Computed values

When ordered Sc2P0.5As0.5Bi [P2/m] (at 1.5 GPa) is calculated with r2SCAN (remark: without LO-TO splitting), the highest optical phonon frequency at Γ is 289 1/cm.

We ran PET-MAD-S 1.6 (machine-learned potential) on CaSnS2 [P4/mmm] (remark: without LO-TO splitting) and found that its highest optical phonon frequency at Γ is 207 1/cm.

When Y4Ga2N [I4/mmm] is calculated with PET-MAD-S 1.6 (machine-learned potential) (remark: without LO-TO splitting), the highest optical phonon frequency at Γ is 447 1/cm.

We ran PBEsol on CaNi2AgZn2 [P-3m1] (remark: without LO-TO splitting) and found that its highest optical phonon frequency at Γ is 231 1/cm.

We ran r2SCAN on HfMnGa [I4mm] (remark: without LO-TO splitting) and found that its highest optical phonon frequency at Γ is 239 1/cm.

When Mg4HgZnTe6 [P3m1] is calculated with PBEsol (remark: without LO-TO splitting), the highest optical phonon frequency at Γ is 276 1/cm.

We ran LDA on ordered CuGaSe1.5S0.5 [C2] (remark: without LO-TO splitting) and found that its highest optical phonon frequency at Γ is 334 1/cm.

We ran r2SCAN on ordered Hg0.25Zn0.5Cd0.25Te [Pm] (remark: without LO-TO splitting) and found that its highest optical phonon frequency at Γ is 176 1/cm.

When YGa2AlAs4 [I-42m] is calculated with r2SCAN (remark: without LO-TO splitting), the highest optical phonon frequency at Γ is 336 1/cm.

We ran PBEsol on LiLa2CuO2Se2 [P-4m2] (at the lattice parameters of LiLa2CuO2S2) (remark: without LO-TO splitting) and found that its highest optical phonon frequency at Γ is 478 1/cm.

When ZnP2 [P63/mmc] (at the lattice parameters of HgP2) is calculated with BEEF-vdW (remark: doubtful: it relaxed to a cell whose proportions differ from the given one's by over 8%; without LO-TO splitting), the highest optical phonon frequency at Γ is 512 1/cm.

When MgV2O6 [C2/m] (+1.6% biaxial strain in the (001) plane, other dimensions held) is calculated with r2SCAN (remark: doubtful: this method may have relaxed the cell to another structure than the given one; without LO-TO splitting), the highest optical phonon frequency at Γ is 1014 1/cm. Experimentally, unstrained MgV2O6 (C2/m) has a highest zone-centre phonon of 925 cm⁻¹ (powder, Raman).